Computed values

Task: estimate the r2SCAN meta-GGA result for Y2Sc2ZrP3 (space group P21/m) (remark: the magnetic order is undecided).
Answer: maximum local magnetic moment 0.11 Bohr magnetons, saturation magnetic polarisation Js 0.03 T, modulus of the electron spin polarization P(EF) 0.00 % and magnetic energy difference ΔE = E_other − EFM (lowest-energy other order) 3 meV per magnetic atom

Q: What does r2SCAN meta-GGA give for Sc2Rh (space group I4/mmm)?
A: The maximum local magnetic moment is 0.25 Bohr magnetons, the saturation magnetic polarisation Js is 0.22 T, the modulus of the electron spin polarization P(EF) is 59 % and the magnetic energy difference ΔE = E_other − EFM (lowest-energy other order) is 9.9 meV per magnetic atom.

Q: What does DFT (PBEsol) give for AcCoNi2 (space group R-3m)?
A: The maximum local magnetic moment is 1.34 Bohr magnetons, the saturation magnetic polarisation Js is 0.28 T, the modulus of the electron spin polarization P(EF) is 68 % and the magnetic energy difference ΔE = E_other − EFM (lowest-energy other order) is 4 meV per magnetic atom.

Q: What does HSE06 hybrid DFT give for hexagonal Ni2Mo3O8 (space group P63mc)?
A: The maximum local magnetic moment is 1.71 Bohr magnetons, the saturation magnetic polarisation Js is 0.00 T and the magnetic energy difference ΔE = E_other − EFM (lowest-energy other order) is -266 meV per magnetic atom.
Measurements on it find an ordered moment of 1.47 μB (hexagonal, polar honeycomb M2Mo3O8 type, single crystal, for Ni, 2 K, single-crystal neutron diffraction).

Task: estimate the r2SCAN+U result for tetragonal PtAu2CrO6 (space group P41) (remark: the magnetic order is undecided).
Answer: maximum local magnetic moment 2.13 Bohr magnetons, saturation magnetic polarisation Js 0.20 T, modulus of the electron spin polarization P(EF) 78 % and magnetic energy difference ΔE = E_other − EFM (lowest-energy other order) 1 meV per magnetic atom

Q: What does r2SCAN+rVV10 give for orthorhombic VPdCuP2 (space group Pnma) (remark: the magnetic order is undecided)?
A: The maximum local magnetic moment is 0.58 Bohr magnetons, the saturation magnetic polarisation Js is 0.10 T, the modulus of the electron spin polarization P(EF) is 27 % and the magnetic energy difference ΔE = E_other − EFM (lowest-energy other order) is 2 meV per magnetic atom.

Task: estimate the r2SCAN meta-GGA result for rhombohedral Cu3InO6 (space group R-3m) (remark: the magnetic order is undecided).
Answer: maximum local magnetic moment 0.07 Bohr magnetons, saturation magnetic polarisation Js 0.00 T, modulus of the electron spin polarization P(EF) 61 % and magnetic energy difference ΔE = E_other − EFM (lowest-energy other order) 0.0 meV per magnetic atom

Task: estimate the r2SCAN+rVV10 result for trigonal FeAlSb (space group P3m1).
Answer: maximum local magnetic moment 2.74 Bohr magnetons and modulus of the electron spin polarization P(EF) 14 %

Q: What does r2SCAN meta-GGA give for monoclinic NaTcO(AsO4) (space group C2/c)?
A: The maximum local magnetic moment is 1.41 Bohr magnetons, the saturation magnetic polarisation Js is 0.00 T and the magnetic energy difference ΔE = E_other − EFM (lowest-energy other order) is -256 meV per magnetic atom.

Task: estimate the r2SCAN meta-GGA result for hexagonal NbWS4 (space group P-6m2).
Answer: maximum local magnetic moment 0.41 Bohr magnetons, saturation magnetic polarisation Js 0.00 T, modulus of the electron spin polarization P(EF) 0.00 % and magnetic energy difference ΔE = E_other − EFM (lowest-energy other order) -20 meV per magnetic atom

Q: What does r2SCAN meta-GGA give for rhombohedral UNb3 (space group R-3m)?
A: The maximum local magnetic moment is 0.42 Bohr magnetons, the saturation magnetic polarisation Js is 0.08 T, the modulus of the electron spin polarization P(EF) is 8 % and the magnetic energy difference ΔE = E_other − EFM (lowest-energy other order) is 47 meV per magnetic atom.

Task: estimate the r2SCAN+U result for monoclinic Sr2YMnO5 (space group P21/m).
Answer: maximum local magnetic moment 3.22 Bohr magnetons, saturation magnetic polarisation Js 0.00 T and magnetic energy difference ΔE = E_other − EFM (lowest-energy other order) -48 meV per magnetic atom

Q: What does r2SCAN+rVV10 give for rhombohedral Ni2Hf2GeTe5 (space group R-3m) (remark: the magnetic order is undecided)?
A: The maximum local magnetic moment is 0.08 Bohr magnetons, the saturation magnetic polarisation Js is 0.00 T, the modulus of the electron spin polarization P(EF) is 2 % and the magnetic energy difference ΔE = E_other − EFM (lowest-energy other order) is 0.0 meV per magnetic atom.

Task: estimate the r2SCAN+U result for CuWO4 (space group C2/c).
Answer: maximum local magnetic moment 0.72 Bohr magnetons, saturation magnetic polarisation Js 0.00 T and magnetic energy difference ΔE = E_other − EFM (lowest-energy other order) -2 meV per magnetic atom
As measured, CuWO4 (triclinic cuproscheelite, P-1) has an ordered moment of 0.67 μB (for Cu).

Task: estimate the r2SCAN meta-GGA result for orthorhombic Ca5CAs2 (space group Cmcm) (remark: the magnetic order is undecided).
Answer: maximum local magnetic moment 0.06 Bohr magnetons, saturation magnetic polarisation Js 0.01 T and modulus of the electron spin polarization P(EF) 8 %

Q: What does HSE06 hybrid DFT give for monoclinic SrCoO2F (space group P21/m)?
A: The maximum local magnetic moment is 2.77 Bohr magnetons, the saturation magnetic polarisation Js is 0.00 T and the magnetic energy difference ΔE = E_other − EFM (lowest-energy other order) is -108 meV per magnetic atom.

Q: What does r2SCAN+U give for rhombohedral NaGaCr2O4 (space group R3m) (remark: the magnetic order is undecided)?
A: The maximum local magnetic moment is 2.47 Bohr magnetons, the modulus of the electron spin polarization P(EF) is 0.00 % and the magnetic energy difference ΔE = E_other − EFM (lowest-energy other order) is -26 meV per magnetic atom.

Q: What does r2SCAN meta-GGA give for monoclinic Co4NiIr5 (space group P2/c)?
A: The maximum local magnetic moment is 2.03 Bohr magnetons, the saturation magnetic polarisation Js is 0.79 T, the modulus of the electron spin polarization P(EF) is 8 % and the magnetic energy difference ΔE = E_other − EFM (lowest-energy other order) is 5 meV per magnetic atom.

Q: What does r2SCAN meta-GGA give for tetragonal MnPd2Zn3 (space group P4/mmm)?
A: The maximum local magnetic moment is 3.86 Bohr magnetons, the saturation magnetic polarisation Js is 0.00 T, the modulus of the electron spin polarization P(EF) is 0.00 % and the magnetic energy difference ΔE = E_other − EFM (lowest-energy other order) is -34 meV per magnetic atom.

Task: estimate the r2SCAN meta-GGA result for CaMgMnP2 (space group P3m1).
Answer: maximum local magnetic moment 4.05 Bohr magnetons, saturation magnetic polarisation Js 0.00 T and magnetic energy difference ΔE = E_other − EFM (lowest-energy other order) -144 meV per magnetic atom

Task: estimate the r2SCAN+U result for monoclinic BaV10O17 (space group C2/c) (remark: the magnetic order is undecided).
Answer: maximum local magnetic moment 1.48 Bohr magnetons, saturation magnetic polarisation Js 0.38 T and magnetic energy difference ΔE = E_other − EFM (lowest-energy other order) -19 meV per magnetic atom

Q: What does r2SCAN+U+rVV10 give for orthorhombic BiNi2TiO6 (space group P212121) (remark: the magnetic order is undecided)?
A: The maximum local magnetic moment is 1.67 Bohr magnetons, the saturation magnetic polarisation Js is 0.21 T and the magnetic energy difference ΔE = E_other − EFM (lowest-energy other order) is 0.0 meV per magnetic atom.

Q: What does r2SCAN+rVV10 give for monoclinic CuAsF5 (space group Cc)?
A: The maximum local magnetic moment is 0.72 Bohr magnetons, the saturation magnetic polarisation Js is 0.00 T and the magnetic energy difference ΔE = E_other − EFM (lowest-energy other order) is -93 meV per magnetic atom.

Task: estimate the r2SCAN+U result for triclinic CuFeHf2O6 (space group P-1).
Answer: maximum local magnetic moment 3.96 Bohr magnetons, saturation magnetic polarisation Js 0.00 T and magnetic energy difference ΔE = E_other − EFM (lowest-energy other order) -25 meV per magnetic atom